Formula; Space group; Theory; Remark; Result; lab value
zinc aluminate spinel; Fd3̄m, cubic; SCAN; -; formation energy per atom -2.93 eV per atom; formation enthalpy -2067 kJ/mol (cubic)
CdCl2-type nickel dichloride; -; PBE0; -; formation energy per atom -1.28 eV per atom; formation enthalpy -305.33 kJ/mol (298.15 K)
Cr2 K3 P3 S12; P2₁/c, monoclinic; optB88-vdW; it relaxed far from the starting structure; Cr spin moment 2.64 μB; -
spinel zinc manganese oxide; -; r²SCAN+U; -; formation energy per atom -1.97 eV per atom; formation enthalpy -1337 kJ/mol (hetaerolite, 298.15 K)
gadolinium(III) oxide (Gd₂O₃); Ia3̄, cubic; PBE0; -; computed energy band gap 5.88 eV; band gap 5.4 eV (cubic)
caesium silver bismuth chloride double perovskite; -; r²SCAN+D4; -; "polycrystalline shear modulus G 11.0 GPa; E_iso 29.3 GPa; orientation-averaged Poisson's ratio 0.335; elastic tensor component C11 49.4 GPa; elastic tensor component C12 19.7 GPa; elastic tensor component C13 19.7 GPa"; C11 42.8 GPa (single crystal, 293 K, Brillouin light scattering), C12 21.2 GPa (single crystal, 293 K, Brillouin light scattering)
samarium scandium oxide (SmScO₃); Pnma, orthorhombic; PBE+D3; -; formation energy per atom -3.59 eV per atom; -
gillespite (BaFeSi₄O₁₀); -; r²SCANh; -; bulk elastic modulus 92 GPa; bulk modulus 62 GPa (gillespite I (tetragonal), single crystal, isothermal, static compression)
iridium(IV) selenide (IrSe₂); Pnma, orthorhombic; vdW-DF3-opt2; -; formation energy per atom -0.33 eV per atom; -
Ga2 Ge1 Na2 S6; Fdd2, orthorhombic; OFR2; -; "length of lattice vector a 12.550 Å; lattice parameter b 22.432 Å; c-axis length 7.226 Å"; a = 12.405, b = 22.73, c = 7.274 Å (293 K, diffraction, on the paper's own axes)
GdAl2; Fd-3m; PBEsol; -; Gd spin moment 7.16 μB; -
fcc metallic lead; -; AM05; -; "P-wave velocity 2.34 km s⁻¹; transverse speed of sound 1.06 km s⁻¹; Debye temperature (Θ_D) 112 K"; longitudinal speed of sound 2160 m/s (298 K, annealed), transverse speed of sound 0.69 km/s (298 K), Debye temperature 105 K (fcc)